DFT results

At the r2SCAN+rVV10 level, Cl6Cs2KSc (R3) shows an E_form of -2.42 eV per atom.
According to r2SCAN+D4, ordered AuBr0.25Cl0.75 (Pmm2) has an E_form of -0.26 eV per atom.
According to vdW-DF3-opt2, BiClHgS2 (C2/m) has an E_form of -0.47 eV per atom.
At the PBE level, LaMg2Sr (Fm-3m) shows an E_form of -0.06 eV per atom.
According to r2SCAN+rVV10, CsNaHfCl6 (F-43m) has a magnetization M of 0.00 μB/atom.
According to r2SCAN+D4, O3SbTa (I-4) has a ρ of 7.65 g/cm3 and an energy relative to competing phases of 207 meV/atom.
According to PBE, FeRu2Ta (Fm-3m) has a ρ of 12.38 g/cm3, an energy relative to competing phases of 2 meV/atom, a cohesion energy of 6.82 eV per atom and a DOS(E_F) of 0.47 per eV per atom.
At the r2SCAN+rVV10 level, HfSiCl (P4/nmm) shows a magnetization M of 0.00 μB/atom.
According to PBE, BaAuP (I41md) has a volume of 25.9 A^3/atom.
According to r2SCANh, Li2O6SbTa (R-3) has an E_form of -2.39 eV per atom.
At the PBE level, K2O7S2 (Cm) shows a volume of 20.1 A^3/atom. In experiments on K2O7S2 (C2/c), the volume is 14.95 Å³/atom (diffraction).
According to r2SCAN+U+rVV10, Co2CrI6 (Pnnm) has a largest altermagnetic splitting between spin-up and spin-down bands of 0.29 eV, an average AM spin splitting of 0.041 eV and an energy gain of the most stable altermagnetic configuration over the lowest non-altermagnetic one of 10.4 meV per magnetic atom.